DFT results

rev-vdW-DF2 gives a nanosheet of 2H-WS2 (space group P63/mmc, hexagonal) (N = 2 layers) a valence band maximum below the vacuum level of 5.6 eV. When WS2 (R3m) is measured, the ionisation energy is 5.74 eV (film, 1 layer).
revPBE+D3(BJ) predicts that the (010) surface of GaAlP2 (space group Pmc21) (6.7 Å film) has a valence band maximum below the vacuum level of 5.5 eV.
HSE06@PBE gives a nanosheet of P a valence band maximum below the vacuum level of 6.6 eV.
DFT (PBE) gives the (100) facet of ZrO2 (space group Pca21, orthorhombic) (10.5 Å thick layer) a valence band maximum below the vacuum level of 7.3 eV.
TPSS gives the (100) facet of RbO (space group Immm, orthorhombic) (4.2 Å thick layer) a valence band maximum below the vacuum level of 1.8 eV.
DFT (PBE) predicts that the (11-20) facet of Sn3CGe2 (space group P3m1, trigonal) (4.1 Å thick layer) has a valence band maximum below the vacuum level of 4.5 eV.
DFT (PBEsol) gives the (100) facet of MgSiO3 (space group C2/m, monoclinic) (18.5 Å thick layer) a valence band maximum below the vacuum level of 7.7 eV.
DFT (PBE) gives a nanosheet of HfSeS (space group P3m1, trigonal) (N = 4 layers) (remark: doubtful) a valence band maximum below the vacuum level of 5.6 eV.